Within PET-OMAD-S (machine-learned potential), SnGe2Si3N8 (Pm) (+1.2% biaxial strain in the (001) plane) is found to have a ΔE vs. the undeformed cell of 3.059 meV atom⁻¹ and an average in-plane stress (tensile positive) of 3.296 GPa.
Within rev-vdW-DF2, monoclinic CoCuTe3 (C2/m) is found to have a calculated energy gap of 0.0 eV.
Within GGA-PBEsol, MoSb2 (Pnnm) is found to have a mean atomic volume of 23 Å³/atom.
trigonal TaSn2S3Se3 (P3m1) (at p = 1 GPa) was studied in PBE+D3(BJ), where its mean atomic volume equals 22 Å³/atom.
Within GGA-PBEsol, HfZr3Se8 (P-42m) (remark: doubtful: it includes the strain energy of another functional's geometry) is found to have a formation energy from the elements of -1.1 eV atom⁻¹.
In the lab, BaZr0.5Sn0.5O3 (alloy, Pm-3m) at ambient pressure shows a band gap of 4.2 eV (UV-vis diffuse reflectance at room temperature). tetragonal Ba2ZrSnO6 (P4/mmm) (at p = 8 GPa) was studied in HSE06@PBE, where its calculated min. direct gap equals 4.784 eV.
Within LDA, monoclinic In4Ga3As3Sb4 (Cm) (at p = 1.5 GPa) is found to have a mean atomic volume of 28 Å³/atom.
Within GGA-PBE, hexagonal Hf3C2 (P6_3/mmc) is found to have a theoretical density of 12.12 g/cm3, an average nearest-neighbour interatomic distance of 2.247 Å, a cell length a of 3.284 Å, a length of lattice vector c of 16.41 Å and a first-shell ⟨d⟩ at the Hf site of 2.287 Å.
Within GGA-PBEsol, Ca6CoPdTi2O12 (R32) (remark: doubtful: a missing or small moment may come from starting with too little spin, or none) is found to have a magnetization M of 0.2 Bohr magnetons per atom.
Sn2PbSi (Pmm2) (-1.5% biaxial strain in the (001) plane) was studied in GGA-PBE, where its mean atomic volume equals 33 Å³/atom.
Measurements on MnPtGa (F-43m) find a saturation moment per atom of 1.06 μB (C1_b half-Heusler). cubic MnPtGa (F-43m) was studied in GGA-PBE (remark: not the ground state), where its magnetization M equals 1.2 Bohr magnetons per atom.
Within EAM (force field), rhombohedral NiCuAl2 (R3m) (remark: doubtful: it relaxed to a cell whose proportions differ from the given one's by over 8%) is found to have a bulk elastic modulus of 81 GPa.
WMoN2 (P3m1) (+3.6% uniaxial strain along [11-20]) was studied in GGA-PBEsol, where its mean atomic volume equals 10 Å³/atom.
PbIn2ZrO6 (R32) was studied in mBJ, where its orientationally averaged effective hole mass (harmonic average) equals 2.436 m_e.
Within GGA-PBEsol, orthorhombic Mg7PbSe6Te2 (Amm2) (under uniaxial strain of -1.2% in the [001] direction) is found to have a maximum first-shell Se–neighbour separation r_max of 2.603 Å and a mean ε_trans of 0.514 %.
Experiment gives unstrained MoN (P63mc) a volume of 10.01 Å³/atom (diffraction). δ-molybdenum mononitride (P6_3mc) (under uniaxial strain of +1.2% in the [0001] direction) was studied in GGA-PBEsol, where its mean atomic volume equals 10 Å³/atom.
monoclinic HfPdTe4 (P2/m) was studied in r²SCAN, where its calculated energy gap equals 0.0 eV.
Within GGA-PBEsol, rock-salt aluminum arsenide is found to have a mean density of states in a window of roughly ±0.2 eV centred on EF of 0.395 states/eV per atom, an average Fermi velocity of 7.545 10⁵ m/s and a ΔE relative to the ZB phase of 199.0 meV atom⁻¹.
trigonal GaAlN2 (P3m1) ((0001) biaxial strain, ε = -0.8%) was studied in HSE06@PBE, where its calculated min. direct gap equals 3.967 eV.
hexagonal Na8Al3InPb4 (P-6m2) was studied in PET-MAD-S 1.6 (machine-learned potential), where its mean atomic volume equals 28 Å³/atom.
Within GGA-PBEsol, Ru3RhN (Pm-3m) is found to have a mean density of states in a window of roughly ±0.2 eV centred on EF of 0.993 states/eV per atom.
tetragonal Sr2TiRuO6 (I4/m) ((110) biaxial strain, ε = -3%) was studied in GGA-PBEsol, where its mean density of states in a window of roughly ±0.2 eV centred on EF equals 0.550 states/eV per atom.
Sc4InN5 (R-3m) (+0.75% biaxial strain in the (0001) plane) was studied in PET-OMAD-S (machine-learned potential), where its mean atomic volume equals 12 Å³/atom.
Within PET-OMAD-S+D3(BJ) (machine-learned potential), NaTaSeS (P-6m2) is found to have a formation energy from the elements of -1.2 eV atom⁻¹.